DFT results

HSE06 hybrid DFT predicts that the (100) surface of KCO2H (Cmcm) (11.7 Å film) has a computed band gap Eg of 6.28 eV.
HSE06 hybrid DFT predicts that the tetragonal LiO₄PZn(100) surface (I4̄, No. 82) (9.5 Å thick film) has a computed band gap Eg of 5.68 eV.
HISS+SOC predicts that the monoclinic BrHNa₂O(010) surface (P2₁/m, No. 11) (3.7 Å thick film) has a computed band gap Eg of 5.66 eV.
HSE06 hybrid DFT gives monoclinic GaNbO₅Sr (C2/c, No. 15) a computed band gap Eg of 4.64 eV.
HSE06+D3(BJ) predicts that a sheet of Nb2Se3 (P3m1) (3 layers) has a computed band gap Eg of 0.00 eV. Measurements on bulk Nb2Se3 (P21/m) find a band gap of 0 eV (a metal, no gap).
DFT (PBEsol) gives the tetragonal Ag₂BGaO₄(100) surface (I4̄, No. 82) (12.1 Å thick film) a computed band gap Eg of 0.55 eV.
HISS+SOC predicts that the (11-20) surface of Ga3Al2P3Sb2 (R3m) (4.0 Å film) has a computed band gap Eg of 2.59 eV.
HSE06 hybrid DFT gives the monoclinic C₃Mo₂Ta₂(010) surface (C2/m, No. 12) (6.2 Å thick film) a computed band gap Eg of 0.00 eV.
TM gives Cs2HfCl4Br2 (C2/m) a computed band gap Eg of 3.84 eV.
sX-LDA predicts that orthorhombic In₂MgTe₄ (Ama2, No. 40) has a computed band gap Eg of 0.93 eV.
DFT (PBEsol) gives the monoclinic Ni₅Pd₂Pt₂(100) surface (C2/m, No. 12) (5.2 Å thick film) a computed band gap Eg of 0.00 eV.
HSEsol gives a thin (010)-oriented layer of Ag₂F₄Pd (around 9 Å in thickness, indices relative to the ordered structure's axes) a computed band gap Eg of 2.99 eV.
r2SCAN meta-GGA gives the tetragonal NbPd₈(100) surface (I4/mmm, No. 139) (12.4 Å thick film) a computed band gap Eg of 0.00 eV.
r2SCAN meta-GGA predicts that rhombohedral Al₅CuNi₂ (R3m, No. 160) has a computed band gap Eg of 0.00 eV.
HISS gives monoclinic Li₃NaNpO₅ (Cm, No. 8) a computed band gap Eg of 4.92 eV.
HISS gives tetragonal Ba₂CrFO₃ (P4/nmm, No. 129) a computed band gap Eg of 4.63 eV.
DFT (PBEsol) predicts that monoclinic Pb₃Se₂SnTe₂ (C2/m, No. 12) has a computed band gap Eg of 0.15 eV.
HSE06 hybrid DFT gives AgPd5Al9 (R3) a computed band gap Eg of 0.00 eV.
HSE06 hybrid DFT gives the trigonal LaO₆RuSb(112̄0) surface (P312, No. 149) (10.5 Å thick film) (remark: doubtful: the cells may be in different spin or electronic states, so their differences needn't come from the stated change) a computed band gap Eg of 1.58 eV.
PBE0 predicts that tetragonal Hf₂InPt₂Sb (I4̄2d, No. 122) has a computed band gap Eg of 1.83 eV.
HISS gives the (001) surface of CaPtGe (P21/c) (3.5 Å film) a computed band gap Eg of 0.00 eV.
HSE12 predicts that the tetragonal Hg₄S₅Zn(100) surface (I4̄m2, No. 119) (8.1 Å thick film) has a computed band gap Eg of 2.05 eV.
HSE06 hybrid DFT gives orthorhombic CFNSeSn (Pnma, No. 62) a computed band gap Eg of 3.30 eV.
LAK predicts that tetragonal Ag₂CuLiSe₄Zr (P4̄2m, No. 111) has a computed band gap Eg of 1.91 eV.
MS2 gives alpha-SeSn (Pnma, No. 62) a computed band gap Eg of 0.70 eV. When SeSn (Pnma) is measured, the band gap is 0.9 eV (approximate).
BEEF-vdW predicts that the (11-20) surface of RhCoPt2 (R-3m) (8.1 Å film) has a computed band gap Eg of 0.00 eV.
HSE06 hybrid DFT gives trigonal AgPdSn₂ (P3̄m1, No. 164) a computed band gap Eg of 0.00 eV.
HSEsol gives tetragonal InSc₃Zn₂ (P4/mmm, No. 123) a computed band gap Eg of 0.00 eV.
HSE06 hybrid DFT predicts that the orthorhombic CaGa₂Ni(001) surface (Cmcm, No. 63) (10.3 Å thick film) has a computed band gap Eg of 0.00 eV.
DFT (PBEsol) predicts that cubic Hf₂MnRh (Fm3̄m, No. 225) has a computed band gap Eg of 0.00 eV.
HSE06 hybrid DFT gives the monoclinic Al₆Pd₅(010) surface (C2/m, No. 12) (12.6 Å thick film) a computed band gap Eg of 0.00 eV.
vdW-DF3-opt2 gives monoclinic PtTe₅ (P2/m, No. 10) a computed band gap Eg of 0.00 eV.